crystal	space group	system	method	remark	result	lab value
SrTi2GeO6	P4/mmm	at 6 GPa	PBEsol	doubtful	electron band mass 0.56 m_e	-
MoRu₁₁	Pmm2, no. 25	+1% [100] uniaxial strain	CHGNet 0.3.0 (machine-learned potential)	-	strain energy 0.586 meV per atom; uniaxial tensile stress (negative in compression) 1.338 GPa	-
NbW2Mo2Si10	Fmmm	-0.8% biaxial strain in the (100) plane	PBEsol	-	electronic DOS in a window of about ±0.4 eV centered on the Fermi energy 0.208 states/eV per atom; strain energy 3.183 meV per atom; mean in-plane stress (negative in compression) -4.691 GPa	-
CoBa₂Si₃	Fddd, no. 70	-	PBE	-	formation energy per atom -0.34 eV atom⁻¹	-
CsCl-type AuLi	Pm-3m	-	PET-OMat-S (machine-learned potential)	-	stiffness matrix element C11 29.85 GPa; stiffness matrix element C12 64.40 GPa; stiffness matrix element C44 37.38 GPa	-
copper	-	-	PBEsol	-	Voigt-Reuss-Hill Poisson ratio ν_VRH 0.343; longitudinal acoustic velocity (polycrystalline average) 5.171 km s⁻¹; S-wave velocity of the polycrystalline material 2.531 km s⁻¹; Debye temperature Θ_D from the average sound velocity 376.2 K	Poisson's ratio 0.35 (annealed), longitudinal speed of sound 4660 m/s, or 4.66 km/s (ultrasonic), transverse speed of sound 2320 m/s (A1 (fcc)), Debye temperature 315 K (3-layer polytype, calorimetric, fitted where Cm = half of 3R)
Te₂MoO₉	Cmmm, no. 65	-	HSE06@PBE	-	calculated lowest direct bandgap 2.579 eV	-
ordered PtNiGe₀.₅Si₁.₅	P4mm, no. 99	-2% isotropic strain within the (001) plane	PBE	-	cell length a 3.291 Å; length of lattice vector c 9.992 Å; crystal density 10.20 g/cm³; average distance from each atom to its closest neighbor 2.368 Å; smallest first-neighbour distance of platinum 2.432 Å; longest center-to-vertex distance in the Pt coordination polyhedron 2.972 Å	-
strontium zirconium oxide	I4/mcm, no. 140	constrained to the SrRuO₃ lattice	PBEsol	-	calculated lowest direct bandgap 3.887 eV	-
ordered Ga₀.₆₂₅Al₀.₃₇₅Se₀.₇₅S₀.₂₅	P3m1, no. 156	+1% isotropic strain within the (0001) plane	PBE+D3(BJ)	-	volume 24.2 Å³ per atom	-
ordered Mg₀.₁₂₅Zn₀.₈₇₅O	P3m1, no. 156	-3% isotropic strain within the (0001) plane	PBEsol	-	volume 11.5 Å³ per atom	-
MoTe2	P21/m	-	r2SCAN+rVV10	doubtful: it includes the strain energy of another functional's geometry	formation energy per atom -0.28 eV atom⁻¹	formation enthalpy -84 kJ/mol (powder, 298.15 K, quoted from O'Hare and Hope)
Mo₃TaS₆Se₂	Imm2, no. 44	-	PBE+D3(BJ)	-	volume 18.2 Å³ per atom	-
ordered Cd₀.₂Hg₀.₈S	I4̄m2, no. 119	-	PBE	without LO-TO splitting	top zone-centre optical mode 257 cm⁻¹	-
Zn₃MgHg₂Se₆	P1, no. 1	P1 site ordering, fraction of unlike pairs = 43%	PBEsol	-	crystal density 6.059 g/cm³; average distance from each atom to its closest neighbor 2.487 Å; cell length a 7.169 Å; length of lattice vector b 9.236 Å; length of lattice vector c 9.254 Å	-
indium orthoniobate	Cmmm, no. 65	+2.4% isotropic strain within the (010) plane	PBEsol	-	volume 12.8 Å³ per atom	unstrained InNbO4 (P2/c): volume 11.96 Å³/atom (diffraction)
PdNi	R-3m	-1.5% uniaxial strain along [11-20]	PBEsol	-	electronic DOS in a window of about ±0.2 eV centered on the Fermi energy 1.677 states/eV per atom; mean Fermi velocity ⟨v_F⟩ 2.800 10⁵ m/s; spin polarisation of the electronic states near the Fermi level -78.18 %; highest spin moment of any atom 0.851 Bohr magnetons	-
AuCu3-type Pt₃Y	-	-	PBEsol	without LO-TO splitting	top zone-centre optical mode 204 cm⁻¹	-
metallic silver	-	+3% [110] uniaxial strain	r²SCAN	-	electronic DOS in a window of about ±0.2 eV centered on the Fermi energy 0.262 states/eV per atom; mean Fermi velocity ⟨v_F⟩ 14.63 10⁵ m/s; uniaxial tensile stress (negative in compression) 0.834 GPa	-
mercury(II) telluride	F4̄3m, no. 216	+1.6% [001] uniaxial strain	MACE-MPA-0+D3(BJ) (machine-learned potential)	-	minimum optical phonon frequency ω_min at the Γ point (imaginary modes negative) 104.4 cm⁻¹	-
ordered Hg₀.₅Zn₀.₅Te	P3m1, no. 156	-	PBEsol+D3(BJ)	doubtful: it includes the strain energy of another functional's geometry	formation energy per atom -0.13 eV atom⁻¹	-
Zn₂Cd₃MgO₆	P3m1, no. 156	-	PBE	-	volume 14.5 Å³ per atom	-
Au3In2Sn3	Pm	-	PBE	-	cell length a 6.832 Å; length of lattice vector b 3.957 Å; length of lattice vector c 7.597 Å; crystal density 9.774 g/cm³; average distance from each atom to its closest neighbor 2.871 Å; lattice parameter β (conventional cell) 103.2 °	-
ReO3-type tungstic oxide	-	-1% isotropic strain within the (001) plane	PBEsol	doubtful	electron band mass 0.23 m_e	unstrained WO3 (P21/c): electron mass 0.9 m_e (298 K, approximate value)